DFT results

| formula | space group | case | method | remark | result | measured |
|---|---|---|---|---|---|---|
| monoclinic SrSnSb2O8 | C2/m | - | QSGW | - | calculated direct gap Eg,dir 5.114 eV | - |
| monoclinic Hf2InTe4 | P2/m | under uniaxial strain of +3% in the [010] direction, other dimensions fixed | DFT-HSE06 | - | calculated VBM–CBM gap 0.00 eV | - |
| In3GaP2As2 | Amm2 | - | DFT-PBEsol | - | V/N 25.4 Å3/atom | - |
| hexagonal MoTe2 | P-6m2 | at a pressure of 2 GPa | r²SCAN+rVV10 | - | threshold energy for strong absorption (10 per micrometer) 1.417 eV; reflectivity at 589 nm 43.35 %; k at 589 nm 1.677; refractive index n (λ = 193 nm) 1.389; k at 193 nm 1.771 | MoTe2 (2H, P63/mmc) at ambient pressure: refractive index 3.3 (at 1550 nm, along c, spectroscopic ellipsometry) |
| tetragonal Hf4CO2N | P4/mmm | - | DFT-r2SCAN | - | ρ_calc 13.72 g/cc; mean nearest-neighbor separation 2.257 Å; cell parameter a 3.212 Å; c 18.11 Å; Hf-site bond length averaged over the 6 nearest neighbours 2.269 Å | - |
| tetragonal K3NbO4 | I-42m | - | DFT-r2SCAN | - | modulus of rigidity (Hill average) 10.19 GPa; polycrystalline Young's modulus (Hill) 27.93 GPa; elastic tensor component C11 47.31 GPa; elastic tensor component C12 29.19 GPa; elastic tensor component C13 31.68 GPa | - |
| KAuCdTe2 | P2/c | - | PET-MAD-S 1.6 (machine-learned potential) | - | modulus of rigidity (Hill average) 5.68 GPa; polycrystalline Young's modulus (Hill) 15.32 GPa; Poisson's ratio (Voigt–Reuss–Hill average) 0.349; polycrystalline longitudinal sound velocity 2.058 km s⁻¹; S-wave velocity of the polycrystalline material 0.991 km s⁻¹; elastic Debye temperature θD 101.7 K | - |
| Sc3As2Se | P-3m1 | - | DFT-r2SCAN | - | V/N 20.6 Å3/atom | - |
| Cs2TeCl4Br2 | I4/mmm | - | DFT-r2SCAN | - | hole effective mass (harmonic mean over directions) 1.488 m0 | - |
| monoclinic Ba2Ca2Ag4BiSb3 | Cm | - | PET-MAD-S 1.6 (machine-learned potential) | - | ΔEf -0.84 eV/atom | - |
| orthorhombic Rb2SiSb2 | Ibam | - | rSCAN | doubtful: it includes the strain energy of another functional's geometry | ΔEf -0.39 eV/atom | - |
| TaCoRuAl5 | Pmm2 | - | DFT-PBEsol | - | density of states within about 0.2 eV of the Fermi energy 0.276 states/eV per atom; modulus of rigidity (Hill average) 48.33 GPa; polycrystalline Young's modulus (Hill) 131.6 GPa; Poisson's ratio (Voigt–Reuss–Hill average) 0.361; polycrystalline longitudinal sound velocity 5.642 km s⁻¹; S-wave velocity of the polycrystalline material 2.628 km s⁻¹ | - |